| Formula | Space group | Case | expt. | Method | IP [eV] |
|---|---|---|---|---|---|
| ZnO | F-43m | (110) surface, 8.2 Å film | ZnO (P63mc): ionisation energy = 7.3 eV (n-type, photoelectric emission) | PBE+D3(BJ)+U | 6.27 |
| MgCd2SeTe2 | P3m1 | (11-20) surface, 4.5 Å film | - | PBEsol | 5.66 |
| ZnTe (110) surface | - | 4.3 Å slab | ionisation energy = 5.75 eV ((110) face) | LDA+U | 5.71 |
| Sb4SSe5 | - | neutral S-on-Se antisite (site 1 of 3) in a sheet, 20-atom cell | - | HSE06 | 5.68 |